Calculated properties

monoclinic Cd1 Mn1 Se2 (space group #12) (biaxially strained by -0.5% in the (010) plane) was studied in GGA-PBE, where its largest spin moment on one atom equals 4.572 μB.
TaFeSb (space group F-43m) (on the lattice of VFeSb) was studied in r²SCAN, where its net magnetic moment equals 0.00 μB per atom.
rhombohedral potassium lutetium sulfide (KLuS₂) (space group #166) (biaxially strained by -1.5% in the (101̄0) plane) was studied in GGA-PBEsol, where its volume equals 23.4 Å³ per atom. When unstrained KLuS2 (R-3m) is measured, the volume is 24.61 Å³/atom (301 K, diffraction).
rhombohedral cadmium metastannate (CdSnO₃) (space group #155) (biaxially strained by -1.5% in the (0001) plane) was studied in r²SCAN, where its theoretical band gap equals 1.24 eV. In the lab, unstrained CdSnO3 (Pnma) shows a band gap of 3.0 eV (powder).
Within PET-MAD-S 1.6 (machine-learned potential), monoclinic Ga2 N6 Sc1 Y3 (space group #8) is found to have a shear modulus (Hill average) of 45.19 GPa, a Young's modulus (Hill average) of 121.8 GPa, a Poisson's ratio (Hill average) of 0.347, a longitudinal speed of sound in a polycrystal of 6.246 km/s, a transverse speed of sound in a polycrystal of 3.022 km/s and an elastic Debye temperature of 410.3 K.
Heusler Ni₂MnSn ((111) biaxial strain, ε∥ = -2.25%, ε⊥ = 0) was studied in GGA-PBE, where its density of states within about 0.2 eV of the Fermi level equals 0.622 states/eV per atom, its mean Fermi velocity equals 4.575 10⁵ m/s, its spin polarisation near the Fermi level equals -29.84 % and its largest spin moment on one atom equals 3.747 μB.
Within GGA-PBEsol, MgZnSi2O6 (space group Cm) (+1% biaxial strain in the (100) plane) is found to have a volume of 10.3 Å³ per atom.
Within rigid-ion Morse (force field), rhombohedral scandium aluminate (ScAlO₃) (space group #155) (+1% [0001] uniaxial strain) is found to have an energy relative to the unstrained cell of 0.918 meV/atom and a uniaxial stress, positive in tension of 2.918 GPa.